Simulation summary

[PBE0+SOC] InGa2Sb2As (Imm2): theoretical bandgap energy = 1.0 eV
[rMS-RPBEl] KNa4I5 (R-3m): theoretical bandgap energy = 4.3 eV
[HSE06] In2S3 (R-3c): theoretical bandgap energy = 1.4 eV [experimental value: In2S3 (I41/amd): band gap 2.12 eV (powder, optical characterisation)]
[HSE06] In3AuO6 (P-1): theoretical bandgap energy = 2.6 eV
[r²SCAN] SrAl2Te4 (P4/nbm): theoretical bandgap energy = 1.9 eV
[DD-RSH-CAM] sphalerite (zinc(II) sulfide), +1.6% (110) biaxial strain, out-of-plane dimension fixed: theoretical bandgap energy = 3.8 eV [experimental value: unstrained ZnS (zinc blende, F-43m): band gap 3.7 eV]
[PBEsol] Ta2MoCO2 (Pm): theoretical bandgap energy = 0.0 eV
[OFR2] Pt2Pd (Fmmm): theoretical bandgap energy = 0.0 eV
[r2SCAN+rVV10] Zr3CuZn2 (P4/mmm): theoretical bandgap energy = 0.0 eV
[HISS] BaSr2Zn3O6 (C2): theoretical bandgap energy = 4.7 eV
[HSE06+D3(BJ)] 1T-tantalum(IV) sulfide, +2.4% (0001) biaxial strain, out-of-plane dimension fixed: theoretical bandgap energy = 0.0 eV
[r²SCAN] scheelite-type sodium bismuth tungstate (I-4): theoretical bandgap energy = 3.4 eV [experimental value: NaBiW2O8 (alloy, I41/a): band gap 3.5 eV (300 K, optical transmission)]
[r²SCAN] sodium fluorotitanate (Na2TiF6) (P-62m): theoretical bandgap energy = 4.3 eV
[optB86b-vdW] Mn2CoAl (F-43m), [110], [001] shear strain component = +1.5%: theoretical bandgap energy = 0.0 eV
[r2SCAN+rVV10] SrCaNi2Zn (Imm2), same cell size and shape as SrCaPd2Zn: theoretical bandgap energy = 0.0 eV
[DD-RSH-CAM] RbYSeTe (R3m): theoretical bandgap energy = 2.5 eV
[DD-r2SCANH] tetrafluorosilane (SiF4) (I-43m), at a pressure of 4 GPa: theoretical bandgap energy = 15.1 eV
[HISS+SOC] CaBiS3 (C2/m), same cell size and shape as CaBiSe3: theoretical bandgap energy = 1.9 eV
[PBEsol] HfCo2Ga (Fm-3m), -3% uniaxial strain along [111], other dimensions held: theoretical bandgap energy = 0.0 eV
[DD-r2SCANH] ScAl2N3 (I-4m2): theoretical bandgap energy = 4.1 eV
[MS2] CuZnGaSe3 (Cm): theoretical bandgap energy = 0.3 eV
[HSE06+SOC] FrOsF6 (R-3m): theoretical bandgap energy = 3.3 eV
[HSE06] Mg3CaO4 (Cmmm): theoretical bandgap energy = 5.8 eV
[vdW-DF-cx] InBSb2 (P-4m2), under uniaxial strain of +2% in the [100] direction, other dimensions fixed: theoretical bandgap energy = 0.0 eV